First-principles data

Within HSEsol, cubic CaF2 is found to have a highest Γ-point phonon frequency including LO-TO splitting of 482 cm⁻¹ and a longitudinal-optical (LO) phonon frequency at the Brillouin zone center of 482 cm⁻¹. Experimentally, it has a zone-centre LO phonon of 468 cm⁻¹.
Within BLYP, Ce7Ni3 (P6_3mc) is found to have a spin moment of cerium of 0.60 Bohr magnetons.
Within r²SCAN, chalcopyrite CdSiAs2 is found to have a theoretical smallest valence-to-conduction band separation at the same k-point of 1.07 eV. When it is measured, the band gap is 1.55 eV.
Within HSE, α-NiS (P63/mmc) is found to have a spin moment of nickel of 1.47 Bohr magnetons. Experimentally, NiS (P63/mmc) has an ordered moment of 1.7 μB (hexagonal, for Ni, neutron diffraction).
Pt2B (P63/mmc) was studied in HSE, where its unit cell dimension a equals 2.902 Å and its c-axis length equals 10.387 Å.
antifluorite Na2Se (Fm-3m) was studied in PBE+D3, where its unit cell dimension a equals 6.707 Å. Experiment gives it a = 6.799 Å (C1).
LiZnN (F-43m) was studied in HSEsol, where its E_f equals -0.37 eV per atom. In experiments on LiZnN (F-43m), the formation enthalpy is -137 kJ/mol (powder, high-temperature oxide melt drop solution calorimetry).
Within r2SCAN+D3, Sr3Cu2Sc2O5S2 (I4/mmm) is found to have a unit cell dimension a of 4.054 Å and a c-axis length of 25.686 Å. Experiment gives it a = 4.07, c = 26.02 Å (powder X-ray diffraction).
Within HSEsol, delta-CsPbI3 (Pnma) is found to have an E_f of -1.13 eV per atom. As measured, it has a formation enthalpy of -538.9 kJ/mol, or -1.117 eV/atom (solution calorimetry in DMSO).
Na2Ti3O7 (P2_1/m) was studied in r²SCAN (remark: the highest polar mode's), where its Γ-point TO mode frequency equals 910 cm⁻¹.
cubic CsPbCl3 (Pm-3m) (lattice parameters and atomic positions from r2SCAN+rVV10) was studied in HISS, where its theoretical band gap equals 2.91 eV.
Bi6Cu3S10I (Pnma) was studied in SCAN, where its theoretical smallest valence-to-conduction band separation at the same k-point equals 0.69 eV.